First-principles data

formula & space group & case & functional & remark & result & experimental value \\
\hline
Zn$_{5}$CdTe$_{6}$ & P31m & - & GW (G₀W₀@r²SCAN) & - & calculated band gap 2.3 eV & - \\
CaLaAl$_{2}$Si$_{2}$ & C2/m & - & HSE06 & - & volume 23 Å³ per atom & - \\
Ti$_{4}$ZrN$_{4}$ & I4/m & - & PBEsol & without LO-TO splitting & highest zone-center phonon 582 cm⁻¹ & - \\
PbSe$_{2}$ (lead diselenide) & I4/mcm & -0.75% axial strain in the [100] direction & r2SCAN & - & lattice constant c 7.811 Å; density 7.416 g/cm³; mean distance to the nearest neighbour 2.648 Å; shortest distance from Se to its first shell of neighbours 2.377 Å; longest distance from Se to its first shell of neighbours 2.377 Å; mean transverse strain 0.328 % & unstrained PbSe2 (I4/mcm): a = 6.427, c = 7.703 Å (powder X-ray diffraction) \\
B$_{3}$P$_{2}$Sb & Imm2 & +2.4% axial strain in the [100] direction & r2SCAN & - & energy relative to the unstrained cell 7.331 meV/atom; uniaxial stress, positive in tension 7.170 GPa & - \\
B$_{2}$Al$_{2}$NP$_{3}$ & C2 & - & PBEsol & - & bulk modulus 143 GPa & - \\
BiCuSeO & P4/nmm & at 3 GPa & r2SCAN & without LO-TO splitting & highest zone-center phonon 434 cm⁻¹ & - \\
ordered Mg$_{0.25}$Hg$_{0.75}$S & I$\bar{4}$2m & - & PET-OMat-S+D3(BJ) (machine-learned potential) & - & formation energy -0.5 eV per atom & - \\
BaPt$_{3}$ & R$\bar{3}$m & - & vdW-DF-cx & - & formation energy -0.6 eV per atom & - \\
Li$_{4}$CaN$_{2}$ & I4$_{1}$/amd & - & PBEsol & - & formation energy -0.6 eV per atom & - \\
Zn2HfO4 & C2/m & - & r²SCAN+D3(BJ)-ATM & - & static dielectric constant 15 & - \\
ordered AlAs$_{0.5}$Sb$_{0.5}$ & R3m & - & B3PW91 & - & calculated band gap 1.7 eV & - \\
Co$_{3}$PtN & Pm$\bar{3}$m & -1% equibiaxial strain in (001) & PBEsol+DMFT & - & largest lasting moment of a d shell in the paramagnet 0.866 μB; largest instantaneous moment of a d shell 1.641 μB; mass enhancement of the quasiparticles 2.346 & - \\
AgCu$_{5}$ & P4/mmm & -1.5% axial strain in the [110] direction & EAM (force field) & - & volume 13 Å³ per atom & - \\
HfPtAl & P6$_{3}$/mmc & - & HSE06 & - & lowest optical phonon at the zone centre (negative if imaginary) -68.88 cm⁻¹ & - \\
ordered Si$_{0.5}$Sn$_{0.5}$ & P$\bar{6}$m2 & at 2 GPa & PBEsol & - & lowest optical phonon at the zone centre (negative if imaginary) 38.40 cm⁻¹; mean lattice thermal conductivity at 300 K 46.36 W/(m K); lattice thermal conductivity across the c axis at 300 K 51.88 W/(m K); lattice thermal conductivity along the c axis at 300 K 35.34 W/(m K); mean lattice thermal conductivity at 300 K with a single isotope of each element 52.77 W/(m K) & - \\
Li3Zr3PdPt2Ga3 & Imm2 & - & r²SCAN+D3(BJ)-ATM & - & mean electronic relative permittivity 17.14; long-wavelength refractive index (mean over directions) 4.140 & - \\
PbCaS$_{2}$ & R$\bar{3}$m & - & LDA (VWN) & - & electron effective mass 0.25 electron masses & - \\
Pb2SnSTeSe & Imm2 & - & HSE06 & - & lowest optical phonon at the zone centre (negative if imaginary) -67.31 cm⁻¹ & - \\
MoPt2Ni2 & C2/m & - & LDA & doubtful: it includes the strain energy of another functional's geometry & formation energy -0.2 eV per atom & - \\
Fe$_{3}$Si (triiron silicide) & Fm$\bar{3}$m & -2.4% axial strain in the [110] direction & HSE06 & doubtful: the reference from which the result counts may be unsound & energy relative to the unstrained cell -48.78 meV/atom; uniaxial stress, positive in tension 7.359 GPa & - \\
WNbMo$_{3}$ & R3m & - & r2SCAN & - & phonon-limited resistivity at 300 K 5 μΩ cm & - \\
Ga3AlPSb3 & Amm2 & on the lattice of Ga3AlPAs3 & HSE06 & - & lowest optical phonon at the zone centre (negative if imaginary) -35.38 cm⁻¹ & - \\
AcZn$_{2}$VN$_{4}$ & I$\bar{4}$2m & +1% axial strain in the [001] direction & MACE-MPA-0+D3(BJ) (machine-learned potential) & - & volume 13 Å³ per atom & - \\